Within DFT (PBEsol), TiTa2NbGe4 (I-4m2, No. 119) is found to have a lowest optical phonon frequency at Γ (imaginary shown as negative) of 21.91 cm^-1.
Within DFT (PBEsol), hexagonal YSi2 (using the YGa2 cell parameters) is found to have a D(E) averaged from about 0.2 eV below to about 0.2 eV above E_F of 0.620 states/eV per atom, an avg. Fermi velocity v_F of 6.686 10⁵ m/s, an isotropically averaged Drude plasma energy of 6.787 eV, a free-carrier plasma energy in the ab plane of 7.486 eV, a Drude plasma frequency for light polarized along c of 5.109 eV and an orientationally averaged ρλ figure of merit of 8.160 10⁻¹⁶ Ω m².
TaNbGe (P3m1, No. 156) was studied in DFT (PBE), where its atomic volume equals 18 Å^3/atom.
hexagonal LiO was studied in GLLB-SC, where its calculated bandgap equals 4.4 eV. Experimentally, it has an optical gap of 3.0 eV (powder, 295 K, UV/Vis diffuse reflectance).